Calculated properties

Within SevenNet-0+D3(BJ) (machine-learned potential), tetragonal Ca$_3$Ga$_2$O$_5$Cl$_2$ (I4/mmm, tetragonal) (ε_[110] = +1%, uniaxial) is found to have a V/N of 14.1 Å^3/atom.
K2AuInI6 (P4/mmm) was studied in PBE, where its V/N equals 42.1 Å^3/atom.
In the lab, ZnTe (F-43m) shows a volume of 28.22 Å³/atom (diffraction). zinc-blende ZnTe was studied in RPBE+D4+SOC, where its V/N equals 28.0 Å^3/atom.
rhombohedral AuInNI (R3m, rhombohedral) was studied in rev-vdW-DF2, where its V/N equals 21.6 Å^3/atom.
Within r²SCAN, orthorhombic AlGa$_2$P$_3$ (Imm2, orthorhombic) (pressure: 8 GPa) is found to have a V/N of 18.8 Å^3/atom.
hexagonal Hf$_6$CoBi$_2$ (P$\bar{6}$2m, hexagonal) (+1.5% biaxial strain parallel to (0001)) was studied in PET-OMAD-S (machine-learned potential), where its V/N equals 21.0 Å^3/atom.
Within PBEsol, monoclinic In$_4$B$_2$As$_3$Sb$_3$ (C2, monoclinic) is found to have a V/N of 24.6 Å^3/atom.
Within PBE, monoclinic GeSiO$_4$ (P2$_1$, monoclinic) is found to have a V/N of 16.1 Å^3/atom.
tetragonal Pb$_2$HfTiO$_6$ (P4/mmm, tetragonal) was studied in PBEsol (remark: doubtful), where its V/N equals 13.1 Å^3/atom.
Within PBE+D3(BJ), Mo3ReS4Se4 (P3m1) (-0.75% biaxial strain in the (0001) plane) is found to have a V/N of 18.3 Å^3/atom.
Within PBE, TiWN2 (R-3m) (at 1.5 GPa) is found to have a V/N of 9.8 Å^3/atom.
trigonal GaAlN$_2$ (P3m1, trigonal) (ε_[11$\bar{2}$0] = -0.75%, uniaxial) was studied in PET-MAD-S 1.6 (machine-learned potential), where its V/N equals 10.9 Å^3/atom.
rhombohedral Li$_8$HfO$_6$ (R$\bar{3}$, rhombohedral) was studied in PET-OMat-S+D3(BJ) (machine-learned potential), where its V/N equals 8.6 Å^3/atom.
D022 titanium trialuminide (ε_[110] = -1.6%, uniaxial) was studied in PBE, where its V/N equals 15.7 Å^3/atom.
tetragonal ScGaN$_2$ (I4$_1$/amd, tetragonal) was studied in PBEsol, where its V/N equals 10.4 Å^3/atom.
Within PET-MAD-S 1.6 (machine-learned potential), Hf4S5TeSe2 (Cm) is found to have a V/N of 24.7 Å^3/atom.